DFT results

[DFT (PBEsol)] CoSi2 (R-3m), Al substituting for Co, under -2.25% of biaxial strain in the (111) plane, 1 in 8: DOS near EF (about ±0.4 eV) = 0.264 states/eV per atom
[DFT (PBEsol)] Ta₂W₂GeSi₇ (Cm, #8): enthalpy of formation = -0.44 eV per atom
[PBE+D3(BJ)] tetradymite-type Bi₂Se₂Te: volume per atom = 29.8 Å3/atom; vs lab value: volume 29.43 Å³/atom (diffraction)
[r2SCAN+rVV10] lead tin oxide (PbSn₂O₃) (P2₁/m, #11): calculated E_gap = 0.20 eV